DFT results

PET-MAD-S 1.6 (machine-learned potential) run on ordered W0.75Mo0.25O3 in P4mm (remark: without LO-TO splitting) finished: highest optical phonon frequency at Γ = 1032 1/cm
vdW-DF-C09 run on rhombohedral WS2, -3.6% (0001) biaxial strain finished: volume per atom = 16.5 Å³ per atom [measured: unstrained WS2 (R3m): volume 17.74 Å³/atom (diffraction)]